First-principles data

| Compound | Symmetry | System | Functional | Remark | Net moment [μB/atom] | expt. |
|---|---|---|---|---|---|---|
| YCo2Ag | P4/mmm | on the lattice of ScCo2Ag | SCAN+rVV10 | doubtful: it relaxed to a cell whose proportions differ from the given one's by over 8% | 0.5 | - |
| CrCuTe4 | #10 | +3% (100) biaxial strain, out-of-plane dimension fixed | LDA | - | 0.5 | - |
| Ti2Co | #139 | under an applied pressure of 2 GPa | PBEsol | - | 0.1 | - |
| Sc3Zr2TiCo6 | #65 | +1.2% equibiaxial strain in (001) | PBEsol | - | 0.2 | - |
| MgCuZn3O5 | #44 | - | SOGGA | - | 0.1 | - |
| GdAlO3 | #167 | - | r2SCANh | - | 1.4 | - |
| CoGa2Se4 | #121 | +1.5% (001) biaxial strain, out-of-plane dimension fixed | r2SCAN | - | 0.0 | - |
| Cr2CoAl3 | #123 | - | PBEsol | not the ground state | 0.8 | - |
| CdHgMn2Te4 | #156 | keeping the CdHgZn2Te4 lattice | PBEsol | - | 1.2 | - |
| Y2Co2RhSn | #12 | - | PBEsol+SOC | - | 0.1 | - |
| MnCoNi10 | #12 | - | r2SCAN+rVV10 | - | 1.1 | - |
| TiVZn4 | F-43m | - | LDA | not the ground state | 0.2 | - |
| Lu3MoO6 | R-3 | - | mBEEF | - | 0.3 | - |
| Cr3Al | Fm-3m | - | r2SCAN+rVV10 | doubtful | 0.7 | - |
| TiZrCrRu | #99 | - | PBEsol | - | 0.3 | - |
| L10 CoPt | #123 | uniaxially strained by +1.2% along [110] | BLYP | - | 1.1 | unstrained CoPt (P4/mmm): net moment 1.2 μB/atom |
| CsCl-type CoSi | - | -0.75% equibiaxial strain in (001) | r2SCAN | - | 0.5 | - |
| Co2AlSi | P4/mmm | - | PBEsol | - | 0.3 | - |
| CuCd2As2O8 | #2 | - | r2SCAN+D3(BJ) | - | 0.1 | - |
| Rb2CuBr3Cl | #38 | keeping the Rb2AgBr3Cl lattice | r2SCAN+rVV10 | - | 0.1 | - |
| TiCu3 | Pm-3m | - | HSE06 | - | 0.6 | - |
| Heusler FeCo2Ge | - | uniaxially strained by -1.2% along [110] | HSE06 | - | 1.5 | unstrained FeCo2Ge (Fm-3m): net moment 1.44 μB/atom |
| NaDyS2 | R-3m | -2% biaxial strain in the (11-20) plane | r2SCAN+SOC | - | 1.2 | - |
| SrCuO6I | #149 | uniaxially strained by -0.75% along [1-100] | PBEsol | doubtful: two programs disagree under PBEsol | 0.2 | - |
| Ba3FeBi2O9 | #164 | under an applied pressure of 6 GPa | AM05+U | - | 0.3 | - |
| CoC2N2SeS | #8 | - | optB86b-vdW | - | 0.1 | - |
| Heusler Co2MnGa | #225 | +2% (111) biaxial strain, out-of-plane dimension fixed | r2SCAN | - | 1.2 | unstrained Co2MnGa (L21 full Heusler (Cu2MnAl type), Fm-3m): saturation moment per atom 1.012 μB (magnetometry) |
| MgCo2Al3 | #123 | keeping the MgRu2Al3 lattice | LDA | - | 0.1 | - |
| VRhSb | #216 | - | SCAN | - | 0.3 | - |
| MnPd2In | #225 | - | WC | - | 1.1 | - |
| Mo2SnS6 | P-3m1 | on the lattice of Hf2SnS6 | PBEsol+SOC | - | 0.0 | - |
| AuCrS2 | R-3m | -1% biaxial strain in the (10-10) plane | PBEsol | - | 0.0 | - |